Calculated properties

| formula | symmetry | system | functional | remark | result | measured |
|---|---|---|---|---|---|---|
| Fe₂Pt₃Ni₃ | Pmmm | - | r2SCAN meta-GGA | - | density of states within about 0.2 eV of the Fermi level 0.581 states/eV per atom; spin polarisation near the Fermi level -55.72 %; largest spin moment on one atom 3.352 μB | - |
| Ta₃Mo₄ | C2/m | - | DFT (PBE) | - | energy of formation -0.17 eV per atom | - |
| In₂PAs | P4̄m2 | uniaxial [001] strain of +4.5% | DFT-LDA | without LO-TO splitting | top optical phonon 299 cm⁻¹ | - |
| Ga3PSb2 | P3m1 | - | DFT (PBEsol) | - | volume 25.7 Å³ per atom | - |
| ZrTe | Fm-3m | - | DFT (PBEsol) | - | volume 24.2 Å³ per atom | ZrTe (P-6m2): volume = 23.68 Å³/atom (diffraction) |
| Ti₂SiGe | Pmma | - | r2SCAN meta-GGA | - | longest distance from Ge to its first shell of neighbours 2.602 Å | - |
| CsKMgS2 | P-4m2 | - | PBEsol+SOC | - | mean electron mass 0.41 electron masses | - |
| Sr₂RuSnO₆ | I4/m | uniaxial [001] strain of +1.6% | DFT (PBE) | - | net moment 0.20 μB per atom | - |
| Li₂AgBi | F4̄3m | - | r2SCAN+D4 | - | density of states within about 0.2 eV of the Fermi level 0.020 states/eV per atom | - |
| YAlN₂ | P6̄m2 | - | RPBE | - | volume 14.4 Å³ per atom | - |
| GaAlAs₂ | Cm | - | r2SCAN+D3(BJ) | - | volume 22.5 Å³ per atom | - |
| Cs₂LiSbI₆ | Fm3̄m | - | r2SCAN meta-GGA | - | volume 43.3 Å³ per atom | - |
| NaLuS₂ | R3̄m | uniaxial [11̄00] strain of +4.5% | HSE06@PBE | - | theoretical smallest direct gap 4.343 eV | - |
| VW₂MoS₈ | P6̄m2 | in the NbW₂MoS₈ lattice | DFT-LDA | - | net moment 0.03 μB per atom | - |
| Sc2ZnSnO6 | P-6m2 | at 2 GPa | DFT (PBEsol) | - | volume 11.8 Å³ per atom | - |
| VMoS₂Se₂ | P6̄m2 | - | PBE+D3(BJ) | - | density 5.612 g/cm³; mean distance to the nearest neighbour 2.436 Å; lattice constant a 3.207 Å; lattice constant c 12.26 Å; mean distance from the V site to its 6 nearest neighbours 2.461 Å | - |
| SnSiO₄ | Cmmm | - | HSE06@PBE | - | theoretical band gap 4.04 eV | - |
| Mg₂Pd₃O₈ | P6₃mc | strained +1.12% in shear between [11̄00] and [0001] | DFT (PBEsol) | - | mean distance to the nearest neighbour 1.980 Å; shortest distance from Pd to its first shell of neighbours 1.976 Å; longest distance from Pd to its first shell of neighbours 2.030 Å | - |
| Fe₅CoB₆ | Amm2 | (100)-plane biaxial strain: +3.6% | DFT (PBE) | - | longest distance from Fe to its first shell of neighbours 2.225 Å; strain normal to the (100) plane -3.119 % | - |
| Na6Ni5Ag2O10 | Cm | - | PBE+U | - | volume 13.9 Å³ per atom | - |
| ScAlN₂ | R3̄m | - | DFT (PBEsol) | without LO-TO splitting | top optical phonon 680 cm⁻¹ | - |
| CsCl-type PdMg | Pm3̄m | - | DFT (PBEsol) | - | density 6.974 g/cm³; mean distance to the nearest neighbour 2.724 Å; lattice constant a 3.146 Å; mean distance from the Mg site to its 8 nearest neighbours 2.724 Å | a = 3.16 Å (diffraction) |
| Ba2TiRuO6 | Fm-3m | - | DFT (PBE) | - | density of states within about 0.2 eV of the Fermi level 0.246 states/eV per atom; largest spin moment on one atom 1.348 μB | - |
| TaAlCo₄ | F4̄3m | - | MACE-MPA-0 (machine-learned potential) | - | bulk modulus 218 GPa | - |
| δ2-MoN | - | - | DFT-LDA | - | density 9.490 g/cm³; mean distance to the nearest neighbour 2.136 Å; lattice constant a 2.875 Å; lattice constant c 5.377 Å; mean distance from the Mo site to its 6 nearest neighbours 2.136 Å | MoN (hexagonal): density = 9.2 g/cm³ (298 K) |
| MoSeTe | Pm | - | vdW-DF-C09 | - | hole mass (harmonic mean over directions) 1.714 m_e | - |
| Ba3Sn2Te7 | I4/mmm | at 0.5 GPa | r2SCAN meta-GGA | - | volume 37.6 Å³ per atom | - |
| wurtzite BN | - | uniaxial [0001] strain of +3% | DFT-LDA | - | static permittivity 6.9 | unstrained BN (phase not stated): static permittivity = 7.1 (298 K, from infrared measurement) |
| MgSnO₂ | P3m1 | - | PET-OMat-S (machine-learned potential) | - | lowest optical phonon at the zone centre (negative if imaginary) 90.19 cm⁻¹ | - |
| Bi₂TaNbO₈ | Pm | uniaxial [100] strain of -3% | PET-OMAD-S (machine-learned potential) | - | volume 13.6 Å³ per atom | - |
| CdMnSe₂ | I4₁/amd | - | r2SCAN+rVV10 | - | largest spin moment on one atom 4.430 μB | - |
| rhombohedral Al₄C₃ | R3̄m | (0001)-plane biaxial strain: +4.5% | revPBE | - | hole mass (harmonic mean over directions) 0.659 m_e; energy relative to the unstrained cell 52.51 meV/atom; mean in-plane stress, positive in tension 14.67 GPa | - |